DFT results

crystal; space group; system; measured; functional; remark; result
Hf3Ti2In; Cmmm; at 6 GPa; -; PBEsol+DMFT; -; "largest lasting moment of a d shell in the paramagnet 0.216 μB; largest instantaneous moment of a d shell 1.644 μB; mass enhancement of the quasiparticles 1.117"
Ga2Al4P3N3; P3m1; -; -; PET-MAD-S 1.6 (machine-learned potential); -; volume 15.0 Å³/atom
β-tin; I41/amd; -; highest zone-centre phonon = 126.6 cm⁻¹ (β-Sn, Γ5 mode, zero-pressure value of fit to pressure data, Raman spectroscopy); SevenNet-l3i5 (machine-learned potential); without LO-TO splitting; highest zone-center phonon frequency 106 cm-1
LiCl3; R-3m; -; -; hybrid DFT (HSE06); -; volume 23.3 Å³/atom
Al2N; R-3m; -; -; rVV10; -; "density 3.339 g/cm³; mean distance to the nearest neighbour 2.074 Å; lattice constant a 2.925 Å; lattice constant c 27.37 Å; mean distance from the Al site to its 3 nearest neighbours 2.074 Å"
CaAg3B; P-6m2; on the lattice of CaPt3B; -; OFR2; -; density of states within about 0.2 eV of the Fermi level 0.415 states/eV per atom
BaSr5Zr6O18; P-6m2; -; -; DFT (r2SCAN); doubtful: the cell and its end members may not have kept one structure; energy of mixing from BaZrO3 and SrZrO3 in the P63/mmc structure 0.279 meV/atom
Ta3AlC2; P63/mmc; at 4 GPa; -; SCAN; -; density of states within about 0.4 eV of the Fermi level 0.167 states/eV per atom
SnZrSi2O7; C2; -; -; hybrid DFT (HSE06); -; volume 12.8 Å³/atom
Nb3W; Fm-3m; -; -; r2SCAN+SOC; -; "density of states within about 0.2 eV of the Fermi level 1.077 states/eV per atom; mean Fermi velocity 5.890 10⁵ m/s"
Ba2Te2SeS; P1; -1.2% biaxial strain in the (001) plane; -; hybrid DFT (HSE06); -; "lattice constant a 5.128 Å; lattice constant b 5.595 Å; lattice constant c 8.893 Å; density 4.866 g/cm³; mean distance to the nearest neighbour 2.786 Å; shortest distance from Ba to its first shell of neighbours 3.279 Å"
TaC; Cmcm; -; TaC (Fm-3m): volume = 11.04 Å³/atom (diffraction); DFT-PBEsol; -; volume 12.0 Å³/atom
ZrO2; Pca21; -1% biaxial strain in the (010) plane; unstrained ZrO2 (monoclinic, P21/c): smallest direct gap = 5.3 eV (electron energy loss spectroscopy); GLLB-SC; -; calculated smallest direct gap 7.230 eV
Sn4SSe3; R-3m; on the lattice of Pb4SSe3; -; DFT-PBEsol; without LO-TO splitting; highest zone-center phonon frequency 181 cm-1
Nb10PbSi; C2/m; -; -; hybrid DFT (HSE06); -; calculated band gap 0.00 eV
HfSiO4; I41/amd; +1.5% uniaxial strain along [001]; unstrained HfSiO4 (amorphous): band gap = 6.0 eV; B3PW91; -; calculated band gap 7.43 eV